Computed values

crystal  symmetry  theory  V/N [Å^3/atom]  measured
AgNbO3  Pbcm  r²SCAN  12.2  volume 12.15 Å³/atom (292 K, diffraction)
wolframite indium orthoniobate  -  LDA  11.7  volume 11.96 Å³/atom (diffraction)